[HSE06] In2AlPSb2 (Cm), (010) surface, 8.8 Å film: calculated smallest direct gap = 1.774 eV
[PBE+U] ramsdellite manganese dioxide (Pnma), (100) face, 9.0 Å film (remark: not the ground state): work function = 7.06 eV [measured: MnO2 (β, P42/mnm): work function 5.38 eV (pyrolytic, n-type, high vacuum after heat treatment)]
[AM05] AgCuIn4 (I422), (100) face, 6.8 Å film: density of states within about 0.2 eV of the Fermi level = 0.442 states/eV per atom
[PBE] manganese phosphide, slab cut parallel to the (100) plane, about 8 Å thick, with Te for the outermost P: net moment = 0.91 μB per atom
[LDA] rock-salt calcium selenide, (001) face, 5.9 Å film (remark: doubtful: it includes the strain energy of another functional's geometry): surface energy = 0.54 J/m²
[PBE] CoNiB2 (Amm2), neutral Co vacancy, 24-atom cell, from the pure elements: defect formation energy = 1.67 eV
[PBEsol] ScGaN2 (Cm): calculated band gap = 1.81 eV
[PBEsol] RuAl (P213), (001) surface, 4.8 Å film: work function = 4.44 eV
[PBEsol] Sc2InN3 (P-3m1) (remark: doubtful: it includes the strain energy of another functional's geometry): energy of formation = -1.30 eV per atom
[r2SCAN] In3PAs2 (I-4m2), (100) face, 4.3 Å film: ionization potential = 5.33 eV
[PBE] SnGe2Te3 (Cm), (010) face, 6.5 Å film: surface energy = 0.31 J/m²
[PBE] rock-salt hafnium carbide (Fm-3m), (001) face, 20.9 Å film: surface energy = 1.71 J/m² [measured: HfC (phase not stated): mean surface energy 1.825 J/m² (1773 K, multiphase equilibrium)]
[r2SCAN+D3(BJ)] InGaAlP3 (Cm): calculated widest gap near the Fermi level = 1.869 eV, calculated gap between filled and empty levels = 1.869 eV
[PBE] GdPd2P2 (I4/mmm) (remark: doubtful): density of states within about 0.2 eV of the Fermi level = 0.356 states/eV per atom, spin polarisation near the Fermi level = -17.55 %
[PBEsol+D3(BJ)] InGaSSe (Cm), isolated sheet, 1 layer: calculated smallest direct gap = 1.948 eV
[MACE-MPA-0 (machine-learned potential)] GaAl3N2As2 (R3m), neutral As-on-Al antisite defect (site 3 of 3), 32-atom cell, from the pure elements: defect formation energy = 3.58 eV
[PBEsol+D3(BJ)] gallium(II) sulfide (R-3m), isolated sheet, 4 layers: calculated smallest direct gap = 1.556 eV [measured: GaS (3-layer polytype, R-3m): band gap 2.55 eV (film, room-temperature photoluminescence)]
[WC] Ga3AsSb2 (Imm2), (100) face, 4.2 Å film: electron affinity = 3.68 eV
[vdW-DF] fcc gold, substitutional Cu, 1 in 27 (remark: doubtful: it includes the strain energy of another functional's geometry): substitution energy = 0.03 eV
[PBEsol] SnWO5 (Pm), Ta incorporated on the W sublattice (site 1 of 2), 1 in 4: net spin moment of the cell = 0.987 μB, largest spin moment on one atom = 0.149 μB
[PBEsol] WCrB8 (C2/m), neutral O interstitial, 30-atom cell: density of states within about 0.4 eV of the Fermi level = 0.148 states/eV per atom
[HSEsol] W3MoSe8 (Pmm2), neutral W vacancy (site 3 of 3), 24-atom cell (remark: doubtful: the step to a band edge, which was taken from another method's bands, may not hold here): calculated widest gap near the Fermi level = 0.355 eV, calculated gap between filled and empty levels = 0.015 eV
[PBE] Ta2MoCo (Fm-3m), (110) surface, 8.9 Å film: work function = 4.58 eV
[SevenNet-0 (machine-learned potential)] Zn3GeO4 (R3m), (11-20) surface, 6.8 Å film: surface energy = 0.39 J/m²